Within HSE06, RbHC4O4Cl6 in C2/c is found to have a calculated band gap of 5.90 eV.
Within r2SCAN, ThPa3O8 in R-3m, No. 166 is found to have a calculated band gap of 0.00 eV.
Au2Si in Fm-3m, No. 225 was studied in HSE06, where its calculated band gap equals 0.00 eV.
Within HSE06, CsEuMgS3 in Cmcm is found to have a calculated band gap of 1.19 eV.
Within HSE06, Rb2MnPdBr6 in Fm-3m is found to have a calculated band gap of 1.02 eV.
KSr2AcSe4 in P2/m, No. 10 was studied in HSE06, where its calculated band gap equals 2.36 eV.
BPSe4 in I222, No. 23 was studied in HSE06, where its calculated band gap equals 1.81 eV.
Ba2CdTeO6 in R-3, No. 148 was studied in HSE06, where its calculated band gap equals 2.92 eV. Experiment gives Ba2CdTeO6 (I4/m) a band gap of 3.3 eV (powder, diffuse reflectance).